HfZr4O10 (space group I4/m), (101) surface, 8.5 Å film
functional: DFT-r2SCAN
conduction band minimum below the vacuum level: 2.18 eV

Ca$_{2}$VN$_{3}$ (space group No. 15), (001)-oriented surface, film 5.7 angstroms in thickness
functional: DFT-r2SCAN
ionisation energy: 4.38 eV

HfZrSi2C4 (space group Cm)
functional: PET-MAD-S 1.6 (machine-learned potential)
volume per atom: 12.7 Å^3/atom

Mg$_{4}$S$_{3}$Te (space group No. 156), Cl atom occupying a S lattice site ($\mathrm{Cl_{S}}$) (site 3 of 3), 16.7% Cl-doped
functional: PBE+D3(BJ)
remark: doubtful
total magnetic moment per cell: 0.224 μB
maximum site-projected spin moment: 0.030 μB

B2 FeAl, (110)-oriented surface, film 10.1 angstroms in thickness
functional: MEAM (force field)
surface formation energy: 1.67 J m-2

ScInTa$_{2}$O$_{8}$ (space group No. 8)
functional: DFT-PBEsol
formation enthalpy: -2.68 eV per atom

HgZnSSe (space group P3m1), (11-20) surface, 8.0 Å film
functional: DFT-PBE
remark: doubtful: it includes the strain energy of another functional's geometry
surface formation energy: 0.12 J m-2

AuTe₂I (space group No. 51)
functional: PET-OMAD-S (machine-learned potential)
volume per atom: 29.9 Å^3/atom
experiment: volume 30.24 Å³/atom (diffraction)

Fe$_{2}$CoNi (space group No. 123), (110)-oriented surface, film 7.2 angstroms in thickness
functional: DFT-PBE
electronic density of states near the Fermi level (within about 0.2 eV): 1.163 states/eV per atom
spin polarization ratio near the Fermi energy: -69.69 %
maximum site-projected spin moment: 2.919 μB

NaC (space group I41/acd)
functional: PET-OMat-S (machine-learned potential)
formation enthalpy: 0.15 eV per atom
experiment: formation enthalpy 17.2 kJ/mol for Na2C2, or 0.0446 eV/atom

HfZr (space group P-6m2), (11-20) surface, 11.1 Å film
functional: PET-MAD-S 1.6 (machine-learned potential)
surface formation energy: 1.97 J m-2

Zr2CN (space group R-3m), (11-20) surface, 4.9 Å film
functional: DFT-PBE
nearest-neighbor distance averaged over all atoms: 2.249 Å
slab thickness between the outermost nuclei: 3.308 Å
minimum interatomic distance: 2.230 Å